Calculated properties

Sr-Y-In compound SrY$_4$In$_5$ (P4/mmm), (110) facet, thickness t = 8.0 Å | HISS | theoretical band gap E$_g$: 0.00 eV
Ca-Ir-Rh-Zn compound Ca$_2$IrRhZn$_4$ (Amm2) | DFT-r2SCAN | theoretical band gap E$_g$: 0.00 eV
L10 CdPd | DFT-PBEsol | theoretical band gap E$_g$: 0.00 eV
ordered NbW$_{0.5}$Mo$_{0.5}$C$_2$ (11$\bar{2}$0) surface (P3m1), thickness t = 7.4 Å | DFT-r2SCAN | theoretical band gap E$_g$: 0.00 eV
Fe$_3$Cr$_3$GeAs$_2$ (10$\bar{1}$0) surface (P$\bar{6}$2m), thickness t = 10.2 Å | DFT-r2SCAN | theoretical band gap E$_g$: 0.00 eV
Rh5Ge2Si (Pbam), (100) surface, 5.4 Å film | DFT-HSE06 | theoretical band gap E$_g$: 0.00 eV
Mg2Zn3S5 (I-4m2) | HISS | theoretical band gap E$_g$: 4.19 eV
NbTlOBr$_4$ (C2) | r2SCAN+rVV10 | theoretical band gap E$_g$: 1.29 eV
calcium chromium nitride Ca$_3$CrN$_3$ (Cmcm), (001) facet, thickness t = 12.5 Å | r2SCAN+rVV10 | theoretical band gap E$_g$: 0.30 eV
TiP$_2$S$_6$ (R3), two-dimensional crystal, N = 2 layers | HSE06+D3 | theoretical band gap E$_g$: 2.32 eV
calcium thorium iodide CaThI$_6$ (C2/m), two-dimensional crystal, number of layers: 1 | HSE06+D3(BJ) | theoretical band gap E$_g$: 3.70 eV
Ni$_5$GeS$_2$ (I4/mmm), two-dimensional crystal, N = 2 layers | LDA (VWN) | theoretical band gap E$_g$: 0.00 eV
Cd$_2$BeSeTe$_2$ (Imm2) | DFT-HSE06 | theoretical band gap E$_g$: 1.70 eV
Si (311) surface, 6.6 Å film with H-terminated surfaces | HISS | theoretical band gap E$_g$: 2.91 eV [expt.: bulk Si (diamond cubic, Fd-3m): band gap = 1.12 eV (300 K, absorptance spectroscopy with Tauc analysis)]
PbAt2 (R-3m) | DFT-HSE06 | theoretical band gap E$_g$: 2.16 eV
Ti-Au-Ga compound Ti$_6$AuGa$_5$ (Immm) | DFT-PBEsol | theoretical band gap E$_g$: 0.00 eV
SbPS (P1) | HSE06+D3 | theoretical band gap E$_g$: 1.72 eV
MnLi$_2$Br$_2$Cl$_2$ (Pmm2) | DFT-HSE06 | theoretical band gap E$_g$: 4.56 eV
ordered Ga$_{1.5}$Al$_{0.5}$NAs (010) surface (Cm), thickness t = 3.5 Å | HISS+SOC | theoretical band gap E$_g$: 3.41 eV
AgCNTe (Pnnm) | M06-SX | theoretical band gap E$_g$: 2.94 eV
Ta-Au compound Ta$_3$Au$_2$ (I4/mmm), (001) facet, thickness t = 15.2 Å | HSE03 | theoretical band gap E$_g$: 0.00 eV
tungsten nitride WN (Pm$\bar{3}$m), (110) facet, thickness t = 3.9 Å | DFT-HSE06 | theoretical band gap E$_g$: 0.00 eV
Pt-Ag compound PtAg, (110) surface slab, approx. thickness: 8 Å, orientation: {100} (parent cubic basis), substitution: Au for outermost Ag | DFT-HSE06 | theoretical band gap E$_g$: 0.00 eV
Pt-Ag compound Pt$_3$Ag$_2$ (I4/mmm), (110) facet, thickness t = 5.9 Å | HISS | theoretical band gap E$_g$: 0.00 eV
calcium zinc germanide CaZnGe (P$\bar{6}$m2), (11$\bar{2}$0) facet, thickness t = 8.4 Å | DFT-r2SCAN (remark: doubtful: so small a gap may close between the k-points) | theoretical band gap E$_g$: 0.03 eV
Rh-Ni compound Rh$_8$Ni (I4/mmm) | r2SCAN+rVV10 | theoretical band gap E$_g$: 0.00 eV
potassium strontium cadmium oxide K$_2$SrCd$_2$O$_4$ (C2/m), (010) facet, thickness t = 7.4 Å | DFT (LDA) | theoretical band gap E$_g$: 1.54 eV
Sc2NiGa, (110) film, about 9 Å thick (on the ordered crystal's own axes) | DFT-r2SCAN | theoretical band gap E$_g$: 0.00 eV
CuHgInTe3 (Cm), (010) surface, 11.1 Å film | HISS | theoretical band gap E$_g$: 1.61 eV
Ni-Ag-Sn compound Ni$_3$AgSn$_3$ (Cm) | DFT-PBEsol | theoretical band gap E$_g$: 0.00 eV
Sr-Ni-Au compound Sr$_3$NiAu (C2/m) | DFT-HSE06 | theoretical band gap E$_g$: 0.00 eV
InAl3Sb3As (P1) | DFT-HSE06 | theoretical band gap E$_g$: 1.36 eV